- La2RuCN2 (Immm, #71): r²SCAN+rVV10 formation enthalpy -0.79 eV atom⁻¹
- TlBa2Sr2V3O12 (P21/m): DFT-r2SCAN formation enthalpy -2.91 eV atom⁻¹
- Rb2Ba2O (P63/mmc): DFT-r2SCAN formation enthalpy -0.84 eV atom⁻¹
- Ga2Te5 (C2/m, #12): r²SCAN+rVV10 formation enthalpy -0.28 eV atom⁻¹
- K2NaAl3Sn15 (P1, #1): r²SCAN+rVV10 formation enthalpy -0.10 eV atom⁻¹
- PrFeO4 (C2/c): DFT-r2SCAN formation enthalpy -2.19 eV atom⁻¹
- NaAlGe5 (P1, #1): r²SCAN+rVV10 formation enthalpy -0.05 eV atom⁻¹
- YZr5N6 (C2/m, #12): DFT-r2SCAN formation enthalpy -1.94 eV atom⁻¹
- W2Re2C (P-3m1): DFT-r2SCAN formation enthalpy 0.12 eV atom⁻¹
- Pd2AgHg (Pmmm, #47): DFT-r2SCAN formation enthalpy -0.17 eV atom⁻¹
- 3C-SiC: DFT-r2SCAN formation enthalpy -0.30 eV atom⁻¹ [measured: formation enthalpy -73.1 kJ/mol (give or take 0.033, at 298 K)]
- LiY2Mg2AlB12 (Pmc21, #26): DFT-r2SCAN formation enthalpy -0.42 eV atom⁻¹